antiperovskite Fe3ZnN: calculated and measured properties

### Net moment
| source | value | notes |
|---|---|---|
| PBEsol | 0.9 μB/atom | calculated |
| revPBE | 1.218 μB/atom | calculated |
| r2SCAN | 1.413 μB/atom | calculated |
| expt. | 0.9576 μB | saturation moment per atom, 5 K, magnetometry |